Calculated properties

InScS2 (space group R3m), at a pressure of 1 GPa by PBEsol → computed band gap Eg 0.0 eV
epsilon-bismuth sesquioxide (space group Pccn), uniaxial [100] strain of +2% by revTPSS → computed band gap Eg 2.3 eV [experiment: unstrained Bi2O3 (cubic): band gap = 2.9 eV (300 K, approximate)]
HgAu2SiS3Se (space group Cm), fixed Ag2HgSiS3Se cell by GW (G₀W₀@PBE) → computed band gap Eg 1.0 eV
MgCa5Te5S (space group Cm) by r²SCAN → computed band gap Eg 2.0 eV
Sn2LiCl5 (space group P1), +1% isotropic strain within the (001) plane by HSE12 → computed band gap Eg 3.6 eV
Mg7S5Se2 (space group R-3m), -2.4% biaxial strain in the (0001) plane, other dimensions held by HSE06 → computed band gap Eg 2.8 eV
BiHg2SbO6 (space group R-3) by mBJ → computed band gap Eg 2.2 eV
SnMo3S7Te (space group P3m1) by r²SCAN+D3(BJ) → computed band gap Eg 0.0 eV
t-zirconium(IV) oxide, +1.5% shear, axes [001] and [110] by WC → computed band gap Eg 3.9 eV [experiment: unstrained ZrO2 (tetragonal, P42/nmc): band gap = 5.8 eV]
orthorhombic magnesium silicon nitride (space group Pna21) by TASK → computed band gap Eg 6.0 eV [experiment: band gap = 5.6 eV (wurtzite-type superstructure, orthorhombic, powder, X-ray absorption and emission spectroscopy)]
triniobium aluminide (space group P4/mmm), +1.5% shear, axes [110] and [001] by PBEsol+DMFT → computed band gap Eg 0.0 eV [experiment: unstrained Nb3Al (phase not stated): band gap = 0 eV (a metal, no gap)]
TiCu3 (space group Pmmn) by r²SCAN → computed band gap Eg 0.0 eV
Ga4Zr2Hf (space group Immm) by HSE06 → computed band gap Eg 0.0 eV
SrCaP4 (space group C2) by HSE06 → computed band gap Eg 0.0 eV
COSe (space group R3m) by HSE06+D3 → computed band gap Eg 5.3 eV
Co3SrB (space group Imma) by LDA → computed band gap Eg 0.0 eV
sodium trichloride (space group R-3m), uniaxial [1-100] strain of -1% by MS1 (remark: doubtful: the cells may differ in a second way, such as a distortion that only some of them made, so their differences needn't come from the stated change) → computed band gap Eg 2.8 eV
Mn2Ag2AsS6 (space group C2/m), C2/m order with 56% unlike pairs by HSE06 → computed band gap Eg 0.0 eV
SnZnCu2Se2Te2 (space group P1), P1 atomic arrangement with 50% mixed pairs by PBEsol → computed band gap Eg 0.0 eV
Co6ZrP4 (space group P-6m2), +1.2% isotropic strain within the (10-10) plane by PBEsol → computed band gap Eg 0.0 eV
AgKRbP (space group P21/m) by TPSSh → computed band gap Eg 1.8 eV
AlIn3P2Sb2 (space group P3m1) by LDA → computed band gap Eg 0.0 eV
ZnNa4Sb2 (space group R-3m) by HSE06 → computed band gap Eg 1.3 eV
Ba4Au2BiP (space group Pmmm), +2.25% shear strain between [001] and [010] by HSE06 → computed band gap Eg 0.4 eV